Within WC, a (0001) slab of TaGe2 (approx. thickness 9 Å, Si instead of the outermost Ge) is found to have a calculated band gap of 0.00 eV.

the Mn2ZnAl(110) surface (P4/mmm, tetragonal) (3.8 Å slab) was studied in LDA, where its calculated band gap equals 0.00 eV.

Within HSE06, m-ZrO2 is found to have a calculated band gap of 5.22 eV. As measured, it has a band gap of 5.83 eV (monoclinic, direct).

the β-CsCl(001) surface (13.8 Å slab) was studied in PBE, where its calculated band gap equals 4.88 eV. As measured, bulk CsCl (Pm-3m) has a band gap of 8.3 eV.

Within HSE06, the wurtzite ZnS(10-10) surface (13.0 Å slab) is found to have a calculated band gap of 3.64 eV. In the lab, bulk ZnS (2H, P63mc) shows a band gap of 3.91 eV (2 K, gap at Gamma).

the Al2S3(10-11) surface (R-3c, rhombohedral) (5.0 Å slab) was studied in PBEsol, where its calculated band gap equals 1.90 eV. Experimentally, bulk Al2S3 (P61) has a band gap of 4.1 eV.

Within PBEsol, sinoite (Si2N2O) is found to have a calculated band gap of 4.95 eV.

Within HSE06, a (110) slab of HgSe (approx. thickness 9 Å, Te instead of the outermost Se) is found to have a calculated band gap of 1.18 eV.

In2O3 (C2/m, monoclinic) was studied in HSE03, where its calculated band gap equals 1.85 eV. Measurements on In2O3 (cubic bixbyite, Ia-3) find an optical gap of 3.75 eV.

Within LDA, the CoNiSi2(010) surface (Pmn2_1, orthorhombic) (5.2 Å slab) is found to have a calculated band gap of 0.00 eV.

The (10-10) surface of wurtzite GaN (P63mc) (8.4 Å film) was studied in GLLB-SC, where its calculated band gap equals 2.95 eV. In experiments on bulk GaN (2H, P63mc), the band gap is 3.39 eV (300 K).

Within PBEsol, a nanosheet of TiSnS2Se2 (P2/m, monoclinic) (1 ML) is found to have a calculated band gap of 0.00 eV.

Within HSE06@PBE, the (11-20) surface of Mg2AsI (R3m) (4.5 Å film) is found to have a calculated band gap of 2.58 eV.

the anatase HfO2(100) surface (I4_1/amd, tetragonal) (4.0 Å slab) was studied in HSE06@PBE, where its calculated band gap equals 5.93 eV. As measured, bulk HfO2 (P21/c) has a band gap of 5.9 eV.

The (010) surface of SiGe (Ama2) (11.1 Å film, hydrogen-capped) was studied in HSE06@PBE, where its calculated band gap equals 1.74 eV. In the lab, Si0.5Ge0.5 (alloy, amorphous) shows an optical gap of 1.45 eV (film, hydrogenated a-Si,Ge:H, about 50 at.% Ge, glow discharge, Tauc plot).

the ordered In0.5Al0.5Sb(11-20) surface (R3m, rhombohedral) (6.7 Å slab) was studied in MS2, where its calculated band gap equals 0.15 eV.

InSbSe3 (R3m) was studied in HSE06, where its calculated band gap equals 0.55 eV. In the lab, InSbSe3 (α, orthorhombic) shows a band gap of 1.1 eV.

SnGeSi2O8 (Pmmm) was studied in PBE0@PBE, where its calculated band gap equals 5.00 eV.

A (010)-oriented surface of diaspore (HAlO2) (Pnma, orthorhombic) (5.7 Å slab) was studied in HSE06@PBE, where its calculated band gap equals 6.20 eV.

the ordered Mg0.5Zn0.5O(11-20) surface (P3m1, trigonal) (9.8 Å slab) was studied in HSE06@PBE, where its calculated band gap equals 3.86 eV. Experimentally, Mg0.5Zn0.5O (alloy, P63mc) has a band gap of 4.5 eV (film).

Within HSE06, a nanosheet of PbS is found to have a calculated band gap of 2.81 eV.

Zr3NbMo2N6 (Cm, monoclinic) was studied in optB88-vdW, where its calculated band gap equals 0.00 eV.

Within HSE06, the (100) surface of MgTe3 (P-421m) (15.5 Å film) (remark: doubtful: the cells may differ in a second way, such as a distortion that only some of them made, so their differences needn't come from the stated change) is found to have a calculated band gap of 0.55 eV.

LiZrTa (P63/mmc) was studied in PBE, where its calculated band gap equals 0.00 eV.

Within r2SCAN, the (100) surface of TiSiO4 (C2/m) (13.3 Å film) is found to have a calculated band gap of 1.81 eV.

Within PBE, the ordered In0.5Ga0.5Sb(11-20) surface (P3m1, trigonal) (4.5 Å slab) is found to have a calculated band gap of 1.35 eV. When bulk In0.5Ga0.5Sb (alloy, F-43m) is measured, the band gap is 0.43 eV.

the NiCuAl(110) surface (I4mm, tetragonal) (8.2 Å slab) was studied in r2SCAN, where its calculated band gap equals 0.00 eV.

Within PBE+D3, the SiCO4(010) surface (Cc, monoclinic) (3.9 Å slab) is found to have a calculated band gap of 5.94 eV.

Within PBEsol, zinc-blende AlP is found to have a calculated band gap of 1.49 eV. When it is measured, the band gap is 2.43 eV (zincblende, 300 K, indirect).

Sc2InGaN4 (Pmm2, orthorhombic) was studied in HSE03, where its calculated band gap equals 2.50 eV.

the Si2CGe(11-20) surface (P3m1, trigonal) (6.8 Å slab) was studied in PBE (remark: doubtful: the gap is so narrow that the bands may be crossed or inverted), where its calculated band gap equals 0.11 eV.

A nanosheet of vulcanite CuTe (Pmmn, orthorhombic) (4-layer stack) was studied in r2SCAN, where its calculated band gap equals 0.00 eV.